{"compound": "Ba2MnTeO6", "space_group": "Fm-3m", "method": "DFT (PBEsol)", "remark": "not the ground state", "maximum site-projected spin moment [μ_B]": 4.092, "lab value": "ordered moment = 4.34 μB (for Mn, 2.1 K, neutron powder diffraction)"}